CsLi2(NH2)3 in Cmcm / r2SCAN / formation energy: -0.5 eV per atom
A15 Zr3Au / r2SCAN / volume: 21 Å³ per atom [experiment: volume 20.64 Å³/atom (diffraction)]
K4ZnO2S in Cmmm / HSE06 / calculated least direct gap: 3.08 eV
Na2CdSe2 in #72 / r2SCAN+rVV10 / energy above competing phases: 38 meV/atom